When TaTiWMo [P4mm] is calculated with DFT-PBEsol, the ρ0λ averaged over transport directions is 5.008 10⁻¹⁶ Ω m², the basal-plane resistivity scaling figure of merit (ρ0λ) is 4.989 10⁻¹⁶ Ω m², the out-of-plane (c-axis) ρλ product is 5.047 10⁻¹⁶ Ω m², the VRH Poisson's ratio is 0.400, the aggregate compressional wave velocity VP is 4.625 km s⁻¹ and the aggregate shear-wave velocity VS is 1.891 km s⁻¹.
We ran DFT-PBEsol on AgAl [P2_13] and found that its mean atomic volume is 16 Å³ per atom. In the lab, AgAl (R-3m) shows a volume of 17.18 Å³/atom (diffraction).
We ran HSEsol on Mg6AuGa [I4/mmm] and found that its DOS near EF (about ±0.2 eV) is 0.305 states/eV per atom.
We ran PBEsol+DMFT on Cs2NaRhF6 [Fm-3m] (+4.5% biaxial strain in the (001) plane, other dimensions held) and found that its largest long-lived d-shell local moment in the paramagnetic state is 0.033 Bohr magnetons and its largest instantaneous d-shell magnetic moment is 0.788 Bohr magnetons.